Simulation summary

compound	symmetry	case	theory	average volume per atom [Å³ per atom]	lab value
rhombohedral Sc2SiSe	R-3m	+3% uniaxial strain along [11-20]	PBEsol	20.0	-
monoclinic SrCuZnAs2 (strontium copper zinc arsenide)	C2	-	PBEsol	19.8	-
monoclinic ZrV2Se4 (zirconium vanadium selenide)	Cm	-	MACE-MPA-0 (machine-learned potential)	20.7	-
hexagonal Ge3Sn2C3	P-6m2	-	r2SCAN+rVV10	21.2	-
orthorhombic intermetallic Nb2PtPd3	Pmm2	+1.5% biaxial strain in the (100) plane	PBEsol	15.6	-
tetragonal intermetallic FeIr2Al3	P4/mmm	-	PBEsol	12.7	-
monoclinic Y4Te3S4	C2/m	-	r2SCAN	27.9	-
C2N4O4S3	C2/c	-	r2SCAN+D3(BJ)	14.9	volume 15.61 Å³/atom (293 K, diffraction)
trigonal In6P3AsSb2	P3m1	-1% uniaxial strain along [0001]	r2SCAN	29.1	-
orthorhombic MgSnSTe	Amm2	-	PBEsol	25.9	-
Ga5AlAs2Sb4	C2	-	r2SCAN	26.8	-
tetragonal BaLi2GeS4	I-42m	-	PET-OMAD-S (machine-learned potential)	21.9	-